As measured, AlN (P63mc) has a band gap of 6.2 eV (wurtzite, 298 K). When wurtzite AlN (P63mc) is calculated with r2SCAN0, the calculated bandgap is 6.56 eV.
Measurements on RbBr (Fm-3m) find a band gap of 7.7 eV (single crystal). When cubic RbBr (rubidium bromide) (Pm-3m, no. 221) is calculated with HSE06@PBE, the calculated bandgap is 5.65 eV.
We ran r²SCAN on monoclinic W3V2C2N3 (Pm, no. 6) ((001) in-plane biaxial strain of +1.5%) and found that its calculated bandgap is 0.00 eV.
When trigonal NaInCl4 (sodium tetrachloroindate) (P3m1, no. 156) (at the lattice parameters of NaInBr4) is calculated with r2SCAN+D4, the calculated bandgap is 0.00 eV.
Experimentally, CuBr (F-43m) has a band gap of 2.94 eV (cubic, 293 K). When γ-CuBr (F-43m) is calculated with PBE+D3(BJ), the calculated bandgap is 0.96 eV.
We ran PBEsol on orthorhombic In4Ni (Ccce, no. 68) ((001) in-plane biaxial strain of +1%) and found that its calculated bandgap is 0.00 eV.
In the lab, HgTe (phase not stated) shows a band gap of 0.0 eV (zero-gap material). When HgTe (P6422) is calculated with AM05, the calculated bandgap is 0.00 eV.
When trigonal Al4B4N5As3 (P3m1, no. 156) is calculated with PBE, the calculated bandgap is 0.00 eV.
We ran HSE06@PBE on a 2D slab of PbSeO3 (lead selenite) and found that its calculated bandgap is 2.06 eV.
When a 2D slab of ZrHfSe4 (in-plane εxx = εyy = +2%) is calculated with HSE06@PBE, the calculated bandgap is 1.59 eV.
When monoclinic Ti3Nb5N8 (P2/m, no. 10) (under uniaxial strain of -1% in the [010] direction) is calculated with optB88-vdW, the calculated bandgap is 0.00 eV.
We ran r2SCAN+rVV10 on W2SeTe3 (Imm2) (Imm2 order with 36% unlike pairs) and found that its calculated bandgap is 0.91 eV.
Measurements on unstrained IrLaSi3 (I4mm) find a band gap of 0 eV (a metal, no gap). We ran r2SCAN+SOC on tetragonal IrLaSi3 (I4mm, no. 107) ((001) in-plane biaxial strain of -3%) and found that its calculated bandgap is 0.00 eV.
In the lab, CuYO2 (phase not stated) at ambient pressure shows an optical gap of 3.5 eV. We ran PBE on 2H-CuYO2 (pressure: 6 GPa) and found that its calculated bandgap is 2.80 eV.
We ran PBEsol on Ni2AsBi (P-6m2) (+1.5% biaxial strain in the (0001) plane) and found that its calculated bandgap is 0.00 eV.
When orthorhombic GaNbO4 (gallium niobate) (Cmmm, no. 65) ((001) in-plane biaxial strain of +0.5%) is calculated with HSE06@PBE, the calculated bandgap is 3.46 eV.
We ran HSE06+D3(BJ)+SOC on orthorhombic CaSrPI (Pmm2, no. 25) and found that its calculated bandgap is 1.46 eV.
We ran r2SCANh on trigonal VBr2 (vanadium(II) bromide) (P-3m1, no. 164) (remark: not the ground state) and found that its calculated bandgap is 3.33 eV.
Measurements on GaTe0.5Se0.5 (alloy, monoclinic, C2/m) find a band gap of 1.8 eV (nanostructure, photoluminescence). When trigonal Ga2TeSe (P-3m1, no. 164) ((0001) in-plane biaxial strain of +2%) is calculated with PBE+D3(BJ) (remark: doubtful: the gap is so narrow that the bands may be crossed or inverted), the calculated bandgap is 0.09 eV.
When cubic WMo7 (Im-3m, no. 229) (under uniaxial strain of -1% in the [001] direction) is calculated with r2SCAN+rVV10, the calculated bandgap is 0.00 eV.
Experiment gives Se (hexagonal, P3121) a band gap of 1.74 eV (300 K). We ran HSEsol on cubic Se (selenium) (Pm-3m, no. 221) (starting from the R-3m structure) and found that its calculated bandgap is 0.00 eV.
We ran PBEsol on HfTaNb2N4 (P3m1) and found that its calculated bandgap is 0.00 eV.
We ran PBE0@PBE on tetragonal potassium hexabromostannate (P4/mnc, no. 128) (under biaxial strain of +2.4% in the (001) plane, other dimensions fixed) and found that its calculated bandgap is 3.38 eV.
We ran r²SCAN on tetragonal Sr5Ge3H (I4/mcm, no. 140) (at the lattice parameters of Ca5Ge3H) and found that its calculated bandgap is 0.00 eV.